r²SCAN predicts that AuCu2La in Cmcm has an imaginary part of the interband dielectric function at 0.5 eV of 72, an imaginary part of the interband dielectric function at 0.75 eV of 50, an imaginary part of the interband dielectric function at 1 eV of 40, an imaginary part of the interband dielectric function at 1.25 eV of 31, an imaginary part of the interband dielectric function at 1.5 eV of 23 and an imaginary part of the interband dielectric function at 2 eV of 14.
r²SCAN gives LaCo2SiP in I4mm a mean Bader charge on lanthanum atoms of 1.53 e, a mean Bader charge on cobalt atoms of -0.23 e, a mean Bader charge on silicon atoms of -0.14 e and a mean Bader charge on phosphorus atoms of -0.92 e.
r2SCAN+SOC gives LaNaO8Te2 in I-4 a spin splitting of the valence band of 16 meV and a CB spin splitting of 0.00 meV.
r2SCAN shifted to the HSE06 gap predicts that CrO5Pb2 in C2/m has a refractive index (589 nm, nearly ⊥ bc plane) of 2.36, an index of refraction for b-polarized light (589 nm) of 2.38 and a n (λ = 589 nm, E at 4° to c) of 2.50. In experiments on it, the refractive index is 2.44 (phoenicochroite, at 589 nm, middle principal value).
HSE predicts that CaCrNb2N4 in Cmcm has a calculated bandgap of 0.00 eV.
HSE predicts that GaO4P in P21 has a calculated bandgap of 6.66 eV. As measured, GaO4P (P3121) has a band gap of 7.1 eV.
r²SCAN predicts that CaHgSn in P63/mmc has an unscreened Drude plasma energy of 2.38 eV, a lowest bare plasma energy over all polarisations of 1.46 eV, a lowest plasmon energy of 11.12 eV, a Q_LSP (−ε′/ε″) at 633 nm of 0.06, an absorptance averaged over the solar spectrum in the opaque limit of 40 % and a visible transmittance T_vis at a film thickness of 10 nm of 18 %.
r2SCAN+rVV10 predicts that C14H26N4O10 in P-1 has an energy above the hull (EAH) of 107 meV/atom, an energy of cohesion of 4.57 eV per atom and a volumetric mass density of 1.55 g/cc.
r²SCAN gives Fr2AmF8 in I4/mmm a conduction-band effective mass of 18.00 m0.
r²SCAN gives CuLa2Pd4Zn3 in P-4m2 a real relative permittivity (n² − k²) at 633 nm of -4.9 and an imaginary permittivity ε″ at 633 nm of 13.
r2SCAN+rVV10 predicts that Bi3K3NpSe8 in R-3m has an electron effective mass mn* (density of states) of 6.7 m0, an effective density of states for electrons at room temperature of 4.4e+20 per cm³, a splitting between the lowest CB and the next like-spin CB of 0.00 eV, a mh of 1.5 m0, a mh* (DOS) of 3.1 m0 and an effective density of states for holes at room temperature of 1.4e+20 per cm³.
r²SCAN predicts that V4WZr in F-43m has a cohesive energy Ec including the spin-orbit interaction of 5.26 eV per atom.